WC gives orthorhombic W₃Ag (space group Cmmm, No. 65) a formation energy of 0.32 eV per atom.
DFT-PBEsol predicts that trigonal TiWN (space group P3m1, No. 156) has a formation energy of -0.91 eV per atom.
DFT (LDA) gives hexagonal TaVN₂ (space group P6̄m2, No. 187) a formation energy of -1.58 eV per atom.
DFT-PBEsol gives tetragonal VZrTiN₃ (space group I4mm, No. 107) a formation energy of -1.62 eV per atom.
DFT (r2SCAN) gives trigonal Ta₃WC₂ (space group P3m1, No. 156) a formation energy of -0.56 eV per atom.
RPBE predicts that tetragonal IrRhAl₂ (space group P4/mmm, No. 123) has a formation energy of -0.99 eV per atom.
DFT (LDA) gives MAX-phase Nb₂GaC (remark: doubtful: it includes the strain energy of another functional's geometry) a formation energy of -0.61 eV per atom.
PET-OMat-S (machine-learned potential) gives rhombohedral Ni₃In₂S₂ (space group R3̄m, No. 166) a formation energy of -0.42 eV per atom.
DFT-PBEsol gives trigonal NaGe₂ (space group P3̄m1, No. 164) a formation energy of -0.03 eV per atom.
MACE-MPA-0 (machine-learned potential) predicts that trigonal CaAl₂Ge₂ (space group P3̄m1, No. 164) has a formation energy of -0.39 eV per atom.
DFT-PBEsol gives Cu3Ir (space group Pm-3m) a formation energy of 0.12 eV per atom.
r2SCAN+rVV10 predicts that orthorhombic SrLaBi (space group Imm2, No. 44) (remark: doubtful: it includes the strain energy of another functional's geometry) has a formation energy of -0.81 eV per atom.
DFT-PBEsol predicts that tetragonal ordered WGe₀.₅Si₁.₅ (space group P4mm, No. 99) has a formation energy of -0.33 eV per atom.
optB86b-vdW predicts that tetragonal TiTaNbAl₅ (space group P4/mmm, No. 123) has a formation energy of -0.34 eV per atom.
DFT (r2SCAN) gives trigonal MoVC (space group P3m1, No. 156) a formation energy of -0.39 eV per atom.
DFT-PBE gives TiTa2Al (space group P4/mmm) a formation energy of -0.06 eV per atom.
DFT-PBE predicts that tetragonal RuCoNiAl₃ (space group P4mm, No. 99) has a formation energy of -0.62 eV per atom.
DFT-PBE gives trigonal AgAuSn₂ (space group P3̄m1, No. 164) a formation energy of -0.10 eV per atom.
DFT (r2SCAN) predicts that tetragonal TaRuRhAl (space group P4mm, No. 99) has a formation energy of -0.73 eV per atom.
DFT (r2SCAN) gives tetragonal Ag₂InGe (space group P4/mmm, No. 123) a formation energy of 0.16 eV per atom.
PET-OMat-S (machine-learned potential) predicts that hexagonal Zr₂MoC (space group P6₃/mmc, No. 194) has a formation energy of -0.23 eV per atom.
WC predicts that cubic Zr₃V (space group Fm3̄m, No. 225) (remark: doubtful: it includes the strain energy of another functional's geometry) has a formation energy of 0.17 eV per atom.
DFT-PBEsol predicts that rhombohedral InBNAs (space group R3m, No. 160) has a formation energy of -0.13 eV per atom.
PBE+D3 predicts that cubic AuZn₂ (space group Fm3̄m, No. 225) has a formation energy of -0.15 eV per atom.
DFT-PBE predicts that hexagonal Ni₃PdIn₂ (space group P6̄m2, No. 187) (remark: doubtful: it includes the strain energy of another functional's geometry) has a formation energy of -0.04 eV per atom.
DFT (LDA) gives TaGa3 (space group I4/mmm) a formation energy of -0.24 eV per atom.
DFT-PBE predicts that L12 ScAl₃ has a formation energy of -0.46 eV per atom. Experimentally, it has a formation enthalpy of -174 kJ/mol (L12 ordered cubic, 300 K).
DFT-PBEsol gives tetragonal WVSi₄ (space group P4/mmm, No. 123) a formation energy of -0.50 eV per atom.
DFT (LDA) predicts that KYTe2 (space group R-3m) has a formation energy of -1.43 eV per atom.
DFT-PBEsol predicts that hexagonal HfSc₃B₈ (space group P6/mmm, No. 191) has a formation energy of -0.95 eV per atom.
DFT (r2SCAN) predicts that orthorhombic Sr₂CuO₃ (space group Immm, No. 71) has a formation energy of -2.34 eV per atom.
LAK predicts that rhombohedral ordered InP₀.₅Sb₀.₅ (space group R3m, No. 160) (remark: doubtful: it includes the strain energy of another functional's geometry) has a formation energy of -0.30 eV per atom.